Simulation summary

When the (21-34) face of Lu3AlO6 (space group #148) is calculated with HSE06, as a correction to r2SCAN+rVV10 (remark: about 0.3 eV less on a face of like energy), the HSE06 depth of the valence band maximum below the vacuum level is 6.34 eV and the HSE06 electron affinity of the most stable surface is 0.21 eV.
When the (101) face of AgCd2AlSe4 (space group #121) is calculated with HSE06, as a correction to r2SCAN+rVV10, the HSE06 depth of the valence band maximum below the vacuum level is 6.28 eV and the electron affinity χ calculated with HSE06 is 4.42 eV.
We ran HSE06, as a correction to r2SCAN+rVV10 on the (010) face of Li2In2SiSe6 (space group #9) (atoms: as cut, against: water) and found that its HSE06 depth of the valence band maximum below the vacuum level is 6.30 eV and its electron affinity χ calculated with HSE06 is 3.86 eV.
We ran HSE06, as a correction to r2SCAN+rVV10 on the (110) surface of Pb2MgTeO6 (space group Fm-3m) (remark: about 1.2 eV less on a face of like energy; the crystal distorts in a learned potential) and found that its HSE06 depth of the valence band maximum below the vacuum level is 6.99 eV and its electron affinity χ calculated with HSE06 is 2.78 eV.
When the (11-1) face of ordered BeGeAs1.5P0.5 (space group #5) is calculated with HSE06, as a correction to r2SCAN+rVV10, the HSE06 depth of the valence band maximum below the vacuum level is 5.41 eV and the electron affinity χ calculated with HSE06 is 4.09 eV.
When the (001) face of MgSnAsP (space group #24) is calculated with HSE06, as a correction to r2SCAN+rVV10, the HSE06 depth of the valence band maximum below the vacuum level is 5.68 eV and the HSE06 electron affinity of the most stable surface is 3.77 eV.
We ran HSE06, as a correction to r2SCAN+rVV10 on the (010) face of In3SbTe3 (space group #8) and found that its HSE06 depth of the valence band maximum below the vacuum level is 5.13 eV and its HSE06 electron affinity of the most stable surface is 4.37 eV.
When the (10-2) face of In2O(PO4) (space group #2) is calculated with HSE06, as a correction to r2SCAN+rVV10, the HSE06 depth of the valence band maximum below the vacuum level is 7.01 eV and the HSE06 electron affinity of the most stable surface is 3.56 eV.
When the (110) surface of chalcopyrite CuInSe2 (space group I-42d) is calculated with HSE06, as a correction to r2SCAN+rVV10, the HSE06 depth of the valence band maximum below the vacuum level is 5.58 eV and the electron affinity χ calculated with HSE06 is 4.65 eV. Measurements on CuInSe2 (I-42d) find an electron affinity of 4.58 eV. Measurements on CuInSe2 (I-42d) find an ionisation energy of 5.65 eV (single crystal, (011) face, photoelectron spectroscopy).
We ran HSE06, as a correction to r2SCAN on the (0001) surface of TiGeO3 (space group R-3) (against: CdTe) and found that its HSE06 depth of the valence band maximum below the vacuum level is 5.75 eV and its electron affinity χ calculated with HSE06 is 3.70 eV.
When the (001) face of Ag2CdSiO4 (space group #82) is calculated with HSE06, as a correction to r2SCAN+rVV10 (remark: the crystal distorts in a learned potential), the HSE06 depth of the valence band maximum below the vacuum level is 5.85 eV and the HSE06 electron affinity of the most stable surface is 4.61 eV.
When the (001) face of BiGaSe (space group #62) is calculated with HSE06, as a correction to r2SCAN+rVV10, the HSE06 depth of the valence band maximum below the vacuum level is 5.14 eV and the HSE06 electron affinity of the most stable surface is 4.17 eV.